Zr2AgAl2 (space group P4/mbm), neutral zirconium monovacancy (V_Zr), 40-atom cell
functional: DFT-r2SCAN
mean outward shift of the defect site's first shell of neighbours: -0.022 Å
largest shift of a host atom: 0.265 Å

CoPbO6At (space group P312), neutral O vacancy, 27-atom cell, from the pure elements
functional: DFT-r2SCAN
formation energy: 1.06 eV

Ta4Nb2C5(110) surface (space group C2/m), 4.5 Å film
functional: DFT-r2SCAN
density of states within about 0.2 eV of the Fermi level: 0.682 states/eV per atom

ZrIrSn (space group Pnma)
functional: DFT-PBEsol
volume: 19.2 Å³ per atom
measured: ZrIrSn (P-62m): volume 18.88 Å³/atom (diffraction)

BaPt2Zn4(100) surface (space group P4_2/mnm), 7.9 Å film
functional: r²SCAN+D3(BJ)
density of states within about 0.2 eV of the Fermi level: 0.346 states/eV per atom

U4B3C5 (space group Pmm2)
functional: optB88-vdW
density of states within about 0.4 eV of the Fermi level: 1.219 states/eV per atom

TiMn2Pt3(010) surface (space group Cmmm), 5.9 Å film
functional: DFT-PBEsol
remark: not the ground state
net magnetic moment: 1.28 μB per atom

Cs3RbSc4S8 (space group R3m)
functional: SG4
mean electron effective mass: 0.63 electron masses

Ca4IrCu (space group C2/c)
functional: optB88-vdW
remark: doubtful: it includes the strain energy of another functional's geometry
formation energy: -0.27 eV per atom

TlNiGaF6 (space group P312)
functional: r²SCAN+rVV10
largest spin moment on one atom: 1.756 μB

Ti3C2O (space group C2/m), neutral carbon monovacancy (V_C) (site 3 of 3), 36-atom cell
functional: DFT-r2SCAN
density of states within about 0.4 eV of the Fermi level: 0.377 states/eV per atom

Au2Cu, film with its surfaces parallel to the (001) planes, about 11 Å thick, with Ag for the outermost Au
functional: HISS
work function: 4.20 eV